Crystal, Space group, experimental value, Theory, Average volume per atom [Å³/atom]
HfTeHF, Pmmm, -, PBE, 22.4
α-PbF2, Pnma, volume = 16.01 Å³/atom (diffraction), MACE-MPA-0 (machine-learned potential), 16.9
ScLiTe2, R3m, -, PBEsol, 32.4
Pb5S4Se, R-3m, -, PET-MAD-S 1.6 (machine-learned potential), 27.3
Mo3WNb2S6Se6, P-62m, -, rev-vdW-DF2, 19.5
monoclinic AlGaO3, C2/m, -, SevenNet-0 (machine-learned potential), 10.2
CaAg, Cmcm, volume = 27.22 Å³/atom (diffraction), PET-OMAD-S (machine-learned potential), 25.7
Sc8AlYN10, Cmmm, -, PBEsol, 11.3